Relaxed structures from a DFT study of Sn on Se's site in ZnSe (F-43m)

They can include metastable forms and reference structures, such as a clean host or a free molecule. Learned potentials proposed many of the starting structures, and made any amorphous part.

A periodic cell (Se26SnZn27, charge +2), relaxed in r2SCAN:
54
Lattice="-8.4998 0 8.4998 0 8.4998 8.4998 -8.4998 8.4998 0" pbc="T T T"
Zn -5.704 5.713 0.034
Zn -2.911 5.736 2.828
Zn -8.451 5.604 2.867
Zn -0.346 3.382 3.122
Zn -5.619 8.486 3.065
Se -9.737 9.83 4.116
Se -4.207 4.197 4.238
Se -7.031 6.941 4.354
Zn -2.888 8.394 5.616
Zn -11.26 11.346 5.638
Zn -5.616 5.537 5.742
Zn -11.327 5.672 5.667
Zn -8.401 8.431 5.724
Zn -5.648 11.318 5.725
Se -12.653 9.86 7.022
Se -7.128 4.166 7.123
Se -4.231 7.01 7.11
Se -9.915 7.086 7.081
Se -7.049 9.893 7.101
Se -9.845 12.711 7.072
Zn -5.298 3.105 8.192
Zn -8.471 5.721 8.493
Zn -5.635 8.477 8.494
Zn -8.453 11.309 8.522
Zn -2.929 11.335 8.455
Zn -11.279 14.118 8.481
Zn -11.286 8.487 8.553
Se -10.015 4.33 9.819
Se -7.07 7.09 9.911
Se -12.814 7.16 9.94
Se -9.884 9.907 9.926
Se -4.238 9.896 9.905
Se -7.055 12.731 9.924
Se -9.855 15.543 9.924
Se -12.697 12.735 9.97
Sn -16.125 9.518 10.344
Zn -5.643 5.732 11.307
Zn -8.488 8.497 11.335
Zn -2.847 8.461 11.266
Zn -5.648 11.313 11.321
Zn -11.274 11.288 11.362
Se -9.908 7.056 12.728
Se -7.075 9.912 12.732
Se -12.722 15.595 12.748
Se -12.713 9.94 12.812
Se -15.51 12.801 12.788
Se -9.917 12.756 12.755
Zn -5.68 8.508 14.121
Zn -8.51 11.304 14.109
Zn -8.487 5.729 14.204
Se -10.097 9.98 15.421
Se -12.795 12.824 15.587
Se -15.599 15.669 15.616
Zn -8.769 8.568 16.737

A periodic cell (Se26SnZn27, charge +1, atomic moments summing to 0.6 μB), relaxed in r2SCAN:
54
Lattice="-8.4998 0 8.4998 0 8.4998 8.4998 -8.4998 8.4998 0" pbc="T T T"
Zn -5.666 5.666 0.013
Zn -8.486 5.666 2.827
Zn -2.841 5.654 2.848
Zn -5.557 8.481 2.969
Se -9.86 9.896 4.202
Se -4.243 4.207 4.252
Se -7.069 7.044 4.274
Zn -11.331 5.673 5.665
Zn -5.645 5.653 5.657
Zn -2.831 8.432 5.665
Zn -8.455 8.489 5.676
Zn -11.329 11.322 5.667
Zn -5.627 11.303 5.701
Zn -8.51 14.152 5.676
Se -7.155 4.28 7.037
Se -4.251 7.044 7.095
Se -9.934 7.117 7.069
Se -12.797 9.897 7.134
Se -7.071 9.908 7.09
Se -9.912 12.708 7.085
Zn -5.547 3.116 8.346
Zn -8.509 5.734 8.488
Zn -11.329 8.491 8.546
Zn -5.656 8.497 8.493
Zn -8.485 11.321 8.512
Zn -2.862 11.308 8.465
Zn -11.317 14.155 8.488
Se -9.948 4.274 9.85
Se -12.735 7.055 9.937
Se -7.08 7.093 9.916
Sn -15.576 9.784 9.922
Se -9.909 9.909 9.925
Se -4.249 9.911 9.908
Se -7.079 12.741 9.917
Se -9.916 15.563 9.902
Se -12.72 12.762 9.975
Zn -5.654 5.728 11.339
Zn -8.503 8.497 11.338
Zn -2.835 8.495 11.289
Zn -5.674 11.325 11.321
Zn -11.304 11.302 11.366
Zn -8.635 3.118 11.47
Se -9.902 7.045 12.743
Se -7.087 9.911 12.743
Se -9.918 12.769 12.742
Se -12.677 9.908 12.823
Se -15.51 12.769 12.786
Se -12.729 15.614 12.76
Zn -8.535 11.308 14.124
Zn -5.701 8.494 14.153
Se -9.987 9.917 15.505
Se -12.747 12.77 15.584
Se -15.585 15.552 15.567
Zn -8.615 8.491 16.853
